DFT results

tetragonal Cs2Li4Br5Cl (space group I-42m), shear strain of +1.2% between the [100] and [001] directions
functional: PET-MAD-S 1.6 (machine-learned potential)
elastic strain energy: 0.175 meV per atom
shearing stress: 0.157 GPa

orthorhombic Al2In (space group Pmmn)
functional: DFT (LDA)
cell volume per atom: 19.2 Å^3/atom

La3Zr2N4 (space group P-3m1)
functional: PET-OMAD-S (machine-learned potential)
c11: 195.6 GPa
c12: 57.47 GPa
c13: -3.40 GPa
c33: -9.91 GPa
c44: -1.95 GPa

rhombohedral Cd4PbS3Te2 (space group R3m)
functional: DFT-r2SCAN
cell volume per atom: 31.1 Å^3/atom

triclinic H2SeCl (space group P1), P = 4 GPa
functional: r2SCAN+D3(BJ)
remark: without LO-TO splitting
highest phonon wavenumber at q = 0 (without LO–TO splitting): 2353 cm^-1

rhombohedral Ca2Pt3Cu (space group R-3m)
functional: DFT-PBEsol
remark: without LO-TO splitting
highest phonon wavenumber at q = 0 (without LO–TO splitting): 249 cm^-1

cubic SrAg4In (space group F-43m)
functional: DFT-PBEsol
heat of formation: -0.22 eV/atom

Ca2LaNbO6 (space group R3)
functional: DFT-r2SCAN
static dielectric constant κ: 21.1
expt.: Ca2LaNbO6 (P21/c): static permittivity = 20.6 (ceramic, at 9.4 GHz)

orthorhombic Ba4Pd2CuAuP4 (space group Imm2)
functional: PET-OMat-S (machine-learned potential)
heat of formation: -0.88 eV/atom

InGaTe2 (space group I4/mcm), -1.5% uniaxial strain along [100]
functional: BEEF-vdW
elastic strain energy: 0.599 meV per atom
σ_uniaxial (tensile > 0): -0.363 GPa

rhombohedral Mg2Pb5Se2Te5 (space group R3m)
functional: DFT-HSE06
calculated band gap: 0.52 eV

InS (space group Pnnm)
functional: PET-OMat-S (machine-learned potential)
cell volume per atom: 26.8 Å^3/atom
expt.: volume = 23.29 Å³/atom (diffraction)

rhombohedral ordered Mg0.4Zn0.6Se0.8Te0.2 (space group R3m)
functional: PET-MAD-S 1.6 (machine-learned potential)
c44: 18.06 GPa
Poisson's ratio (Hill): 0.306
polycrystalline longitudinal elastic wave velocity vl: 4.221 km s⁻¹
polycrystalline transverse sound velocity: 2.234 km s⁻¹
elastic Debye temperature θD: 252.9 K

rhombohedral BaPd2Sb (space group R-3m)
functional: PET-OMAD-S (machine-learned potential)
lowest optical-branch frequency at the BZ center (negative for an imaginary mode): 61.66 cm^-1

tetragonal Ca3W2N6 (space group I4/mmm), biaxial ε∥ = -2.4%, (001) plane
functional: DFT-r2SCAN
calculated band gap: 0.00 eV

tetragonal ordered Mg0.5Zn0.5Ag (space group P4/mmm)
functional: DFT-HSE06
calculated band gap: 0.00 eV

tetragonal Li5PS (space group P4/mmm)
functional: BEEF-vdW
remark: without LO-TO splitting
highest phonon wavenumber at q = 0 (without LO–TO splitting): 550 cm^-1

Y2Ge2O7 (space group C2/m), +1% biaxial strain in the (001) plane
functional: PBEsol+SOC
lowest optical-branch frequency at the BZ center (negative for an imaginary mode): -32.23 cm^-1

La2IrTe (space group R-3m)
functional: RPA@r2SCAN
heat of formation: -1.14 eV/atom

zinc blende copper monoxide, ε_[110] = +1.2%, uniaxial
functional: DFT (LDA)
calculated band gap: 0.00 eV

monoclinic ordered Bi2Se0.5S1.5Te (space group Pm)
functional: HSE06+D3(BJ)
remark: doubtful
hole eff. mass (directional harmonic avg.): 0.270 m₀

tetragonal MgTl2SnS4 (space group I-42m)
functional: AK13
hole eff. mass (directional harmonic avg.): 0.891 m₀

BeNaAgSiSe4 (space group I-4), -2.4% uniaxial strain along [110], other dimensions held
functional: DFT-HSE06
calculated band gap: 2.69 eV

YCo2Ge2 (space group I4/mmm), +3% biaxial strain in the (001) plane, other dimensions held
functional: DFT-HSE06
remark: without LO-TO splitting
highest phonon wavenumber at q = 0 (without LO–TO splitting): 282 cm^-1

MoRuNiAl (space group F-43m), on the lattice of TiRuNiAl
functional: DFT-r2SCAN
average nearest-neighbour interatomic distance: 2.580 Å
average Mo-site bond length (8 nearest neighbors): 2.580 Å

rhombohedral TlHF2 (space group R-3m)
functional: DFT-PBEsol
heat of formation: -1.72 eV/atom

monoclinic Ir2CoNi (space group C2/m), uniaxially strained by +1.5% along [100], zero transverse strain
functional: N12
net magnetization: 0.54 μB/atom

orthorhombic selenious anhydride (SeO2) (space group Ama2)
functional: SevenNet-0 (machine-learned potential)
remark: doubtful: it relaxed to a cell whose proportions differ from the given one's by over 8%
heat of formation: -0.72 eV/atom
expt.: SeO2 (P42/mbc): formation enthalpy = -0.795 eV/atom (298 K)

cubic TiTa2Mo (space group F-43m)
functional: DFT-HSE06
calculated band gap: 0.00 eV

tetragonal Rh2NiCu4 (space group I4/mmm), in the Rh2NiZn4 lattice
functional: DFT-PBEsol
net magnetization: 0.18 μB/atom

monoclinic Mg2Sn3PbAs4 (space group Pm)
functional: DFT-HSE06
electronic DOS in a window of about ±0.4 eV centered on the Fermi energy: 0.215 states/eV per atom
energy of mixing ΔE_mix (reference states: MgSn2As2 and MgPb2As2, both in space group R-3m): 4.435 meV per atom

orthorhombic ordered Ba0.5Sr0.5In0.5Ga0.5Al (space group Imm2)
functional: rMS-RPBEl
remark: doubtful: it includes the strain energy of another functional's geometry
heat of formation: -0.35 eV/atom